First-principles data

Task: estimate the r2SCAN meta-GGA result for Li2BaAu (space group P-3m1).
Answer: crystallographic density Dx 5.18 g/cm³, E_hull (compound itself excluded from the hull) 33 meV per atom, atomisation energy per atom 2.54 eV/atom and N(EF) 0.69 per eV per atom

Q: What does r2SCAN+rVV10 give for La2AcIn (space group P4/mmm)?
A: The E_f is -0.35 eV/atom.

Task: estimate the r2SCAN meta-GGA result for Sr2ZnSi3 (space group Imm2).
Answer: E_f -0.49 eV/atom

Q: What does HSE06 hybrid DFT give for trigonal Al2MgAs2Se4 (space group No. 164)?
A: The calculated Eg is 1.17 eV.

Task: estimate the r2SCAN meta-GGA result for orthorhombic TaHf2O2N3 (space group No. 63).
Answer: E_f -2.41 eV/atom

Task: estimate the r2SCAN meta-GGA result for orthorhombic Zr3SiN (space group No. 63).
Answer: calculated Eg 0.00 eV

Q: What does derived from r2SCAN and from harmonic phonons (PBEsol) give for monoclinic CrCo2O6 (space group No. 12)?
A: The harmonic volumetric specific heat at 298 K calculated with PBEsol is 3.11 MJ/(m³·K).

Task: estimate the r2SCAN+D4 result for hexagonal LuHS (space group No. 187).
Answer: electron Fröhlich coupling constant α 0.52, electron Fröhlich polaron binding energy E_pol 30.4 meV, Fröhlich polaron coupling constant αh of valence-band holes 0.48, Fröhlich polaron binding energy for holes 27.8 meV, static relative permittivity εs entering the polaron model 13.3 and mean longitudinal optical phonon energy ħω_LO 59 meV

Q: What does DFT-LDA give for Mg2ZrS4 (space group Cmmm)?
A: The cell volume per atom is 19.3 Å³/atom.

Task: estimate the r2SCAN meta-GGA result for cubic PaSe (space group No. 225) (spin-unpolarized).
Answer: calculated Eg 0.00 eV

Q: What does r2SCAN+rVV10 give for tetragonal Th2CeO6 (space group No. 139)?
A: The crystallographic density Dx is 9.14 g/cm³, the E_hull (compound itself excluded from the hull) is 8 meV per atom and the atomisation energy per atom is 7.89 eV/atom.

Task: estimate the r2SCAN meta-GGA result for ThB2C (space group Pmma).
Answer: phonon-limited resistivity at 300 K along the most conductive direction (r2SCAN) 12.64 micro-ohm cm, ratio of the largest to the smallest principal resistivity calculated with r2SCAN 1.65, electrical resistivity due to phonon scattering at 77 K, calculated with Ziman's formula and the r2SCAN functional 1.24 micro-ohm cm, phonon-limited (1/ρ)(dρ/dT) at T = 300 K from r2SCAN 0.493 % per K, Drude mean free time of electrons at 300 K from the r2SCAN functional 21.6 fs and unscreened plasma frequency ωp from the r²SCAN functional 3.75 eV

Task: estimate the r2SCAN+rVV10 result for monoclinic ZrTe3 (space group No. 11).
Answer: average C_abs/V of a small sphere in water (λ = 700–1350 nm) 4.8 μm² per μm³ and average C_abs/V of a small sphere in water (λ = 400–700 nm) 11.0 μm² per μm³

In the lab, Ir5Mg2SiB2 (P4/mbm) shows a volume of 12.56 Å³/atom (diffraction).
Q: What does r2SCAN meta-GGA give for tetragonal Ir5Mg2SiB2 (space group No. 127)?
A: The cell volume per atom is 12.6 Å³/atom.

Q: What does HSE06 hybrid DFT give for hexagonal Al2CaP2 (space group No. 194)?
A: The calculated Eg is 0.85 eV.

Q: What does r2SCAN meta-GGA give for hexagonal Co3Ge2Si (space group No. 189)?
A: The cell volume per atom is 13.2 Å³/atom.